DFT results

* iron monoaluminide (FeAl), (110) surface slab, film thickness ~8 Å: r²SCAN (remark: doubtful) work function 4.61 eV
* Ru3Co (C2/m), (001) surface, 13.7 Å film: GGA-PBEsol work function 4.95 eV
* TiMoN2 (P-3m1), (10-10) face, 5.0 Å thick film: GGA-PBE work function 4.28 eV
* Zr2Ti2TeSe7, ultrathin sheet: LDA work function 5.38 eV
* 1T-titanium ditelluride (P-3m1), ultrathin sheet, 2-layer-thick film: r2SCAN+D3(BJ)-ATM work function 4.99 eV; vs experimental value: TiTe2 (1T-CdI2 type, P-3m1): work function 5.5 eV ((001) face, very-low-energy electron diffraction)
* Co4Pd3 (C2/m), (100) face, 5.2 Å thick film: GGA-PBEsol work function 4.77 eV
* KBiS2 (P4/mmm), (110) surface, 14.8 Å film: GGA-PBE (remark: doubtful) work function 4.23 eV
* C54 titanium digermanide (Fddd), (001) face, 13.2 Å thick film: LDA work function 4.20 eV
* Ta3Mo3N4 (P4mm), (110) face, 6.4 Å thick film: r2SCAN+rVV10 work function 3.67 eV
* MnP-type palladium monogermanide, (010) face, 5.3 Å thick film: r²SCAN (remark: doubtful) work function 4.51 eV
* TaSn3Se8 (C2/m), sheet, 2 layers: optB86b-vdW work function 5.65 eV
* HfWO4 (P4/mmm), (101) face, 11.5 Å thick film: LDA work function 4.14 eV
* tetragonal YBa2Cu3O6, (101) face, 7.4 Å thick film: GGA-PBE work function 4.07 eV
* NbWCr2N2 (P4/nmm), (100) face, 4.5 Å thick film: GGA-PBE (remark: doubtful) work function 4.26 eV
* tin triphosphide (SnP3) (R-3m), (10-11) face, 5.4 Å thick film: r²SCAN work function 4.10 eV
* Pt2GeSi (P21/m), (010) face, 5.5 Å thick film: GGA-PBEsol work function 4.83 eV
* palladium (Pd) (Fm-3m), (001) face, 9.7 Å thick film: r2SCAN+SOC work function 5.07 eV; vs experimental value: Pd (Fm-3m): work function 5.12 eV (given as minus the chemical potential of the bulk metal)
* L12 Fe3Ni (Pm-3m), (111) surface, 8.0 Å film: vdW-DF work function 4.74 eV
* cobalt aluminide (CoAl) (R-3m), (11-20) face, 5.4 Å thick film: GGA-PBEsol work function 4.22 eV
* GeNiSi (F-43m), (110) face, 5.9 Å thick film: GGA-PBE work function 4.83 eV
* Ta4Se5S3, ultrathin sheet: GGA-PBE work function 5.53 eV
* D022 titanium trialuminide (I4/mmm), (100) face, 3.8 Å thick film: GGA-PBE work function 4.24 eV
* tungsten digermanide (WGe2) (I4/mmm), (001) face, 16.6 Å thick film: rVV10 work function 4.70 eV
* copper monotelluride (CuTe), Cl at the Te position in a sheet, Cl doping level: 6.25%: GGA-PBEsol (remark: doubtful) work function 4.55 eV
* YCuCoP2 (I-4m2), (100) face, 7.7 Å thick film: LDA work function 4.16 eV
* NaCl-type scandium bismuthide, (001) face, 9.0 Å thick film: GGA-PBEsol work function 4.08 eV
* Fe3PtPd2 (P4/mmm), (110) face, 7.7 Å thick film: GGA-PBEsol work function 4.52 eV
* cobalt diphosphide (CoP2) (P21/c), (001) face, 10.2 Å thick film: GGA-PBEsol work function 5.00 eV
* NiSn (Pnma), (010) face, 9.5 Å thick film: GGA-PBEsol work function 4.60 eV
* trigonal tellurium, (0001) face, 11.9 Å thick film: GGA-PBE work function 5.38 eV; vs experimental value: Te (hexagonal, P3121): work function 4.95 eV
* ZrSiC2 (P3m1), (11-20) face, 8.3 Å thick film: GGA-PBEsol work function 4.00 eV
* Ni2InBi (Pmn21), (100) face, 4.0 Å thick film: PW91 work function 3.90 eV